First-principles data

| Formula | Symmetry | System | measured | Theory | Result |
|---|---|---|---|---|---|
| hexagonal MgZnGe | P6$_3$/mmc, No. 194 | - | - | DFT-r2SCAN | density 4.824 g/cm^3; nearest-neighbor distance averaged over all atoms 2.610 angstrom; a-axis lattice constant 4.147 angstrom; c-axis length 7.504 angstrom; ⟨d⟩ from the Mg site to its 12 NNs 3.042 angstrom |
| Mn2Fe3Pt2Ni3 | P4/mmm | - | - | PBEsol+DMFT | maximum long-time d-shell magnetic moment in the paramagnetic phase 3.444 μB; largest instantaneous d-shell magnetic moment 3.624 μB |
| orthorhombic ordered CdSe$_{0.125}$Te$_{0.875}$ | Pmm2, No. 25 | - | - | HISS | calculated direct gap E$_g$,dir 1.760 eV; harmonic average of the effective mass of holes over crystal directions 0.244 m_e |
| cubic La$_2$Pd$_2$O$_7$ | Fd$\bar{3}$m, No. 227 | - | - | r2SCAN+rVV10 | CBM effective mass 1.02 m_e |
| hexagonal InGaS$_3$ | P6$_1$, No. 169 | -4.5% [0001] uniaxial strain | - | WC | CBM effective mass 0.23 m_e |
| triclinic As$_4$TeO$_7$ | P$\bar{1}$, No. 2 | - | - | r2SCAN+D3(BJ) | cell volume per atom 17.7 Å3/atom |
| orthorhombic Al$_4$ZrHfO$_{10}$ | Amm2, No. 38 | - | - | DFT-r2SCAN | density 5.048 g/cm^3; nearest-neighbor distance averaged over all atoms 1.879 angstrom; a-axis lattice constant 10.23 angstrom; b lattice parameter 3.633 angstrom; c-axis length 9.521 angstrom; ⟨d⟩ from the Hf site to its 6 NNs 2.072 angstrom |
| C7H12Cl6N6O6 | C2 | - | volume 12.30 Å³/atom (295 K, diffraction) | r2SCAN+D3(BJ) | cell volume per atom 11.7 Å3/atom |